r²SCAN+rVV10 run on β-strontium hafnium sulfide finished: ΔH_f = -2.1 eV per atom
r2SCAN run on AlCu3LiSbO6 (P-6c2) finished: computed energy band gap = 1.4 eV
r2SCAN run on Ta2O5 (Pnma) finished: volume per atom = 18 Å^3/atom [observed: Ta2O5 (Pmmm): volume 12.73 Å³/atom (diffraction)]
DD-r²SCANH run on matlockite-type samarium oxychloride (remark: 4f levels left out) finished: difference between the lowest direct and fundamental band gaps (E_dir − E_g) in DD-r2SCANH = 0.00 eV